First-principles data

Task: estimate the r2SCAN meta-GGA result for Zr3VCN in No. 44 (constrained to the Ti3VCN lattice) (remark: without LO-TO splitting).
Answer: highest optical phonon frequency at Γ 861 cm-1

Q: What does GGA-PBEsol give for Cd2HgSSe2 in No. 156 (remark: without LO-TO splitting)?
A: The highest optical phonon frequency at Γ is 254 cm-1.

Task: estimate the PET-OMAD-S (machine-learned potential) result for HfZrRu2P2 in P-4m2 (remark: without LO-TO splitting).
Answer: highest optical phonon frequency at Γ 258 cm-1

Q: What does GGA-PBEsol give for rock-salt GaTe in Fm-3m (remark: without LO-TO splitting)?
A: The highest optical phonon frequency at Γ is 90 cm-1.
Measurements on GaTe (monoclinic, C2/m) find a highest zone-centre phonon of 283.8 cm⁻¹ (angle-resolved polarized Raman).

Q: What does GGA-PBEsol give for CoNiGe4 in No. 166 (under 5 GPa) (remark: without LO-TO splitting)?
A: The highest optical phonon frequency at Γ is 264 cm-1.

Task: estimate the GGA-PBEsol result for CuSc2O in No. 160 (remark: without LO-TO splitting).
Answer: highest optical phonon frequency at Γ 379 cm-1

Q: What does r2SCAN meta-GGA give for CuHfAs2 in R-3m (remark: without LO-TO splitting)?
A: The highest optical phonon frequency at Γ is 195 cm-1.

Task: estimate the r2SCAN meta-GGA result for CGe2Si5 in No. 121 (shear strain of +2.25% between the [110] and [001] directions) (remark: without LO-TO splitting).
Answer: highest optical phonon frequency at Γ 674 cm-1

Task: estimate the HSE06 hybrid DFT result for NiCuIn4 in No. 123 (under 6 GPa) (remark: without LO-TO splitting).
Answer: highest optical phonon frequency at Γ 215 cm-1

Task: estimate the r2SCAN meta-GGA result for Ba4AuZn in No. 123 (remark: without LO-TO splitting).
Answer: highest optical phonon frequency at Γ 106 cm-1

Q: What does GGA-PBEsol give for InB3N4 in P-43m (at 3 GPa) (remark: without LO-TO splitting)?
A: The highest optical phonon frequency at Γ is 1005 cm-1.

Task: estimate the GGA-PBEsol result for TiTa2Mn3 in No. 123 (remark: without LO-TO splitting).
Answer: highest optical phonon frequency at Γ 329 cm-1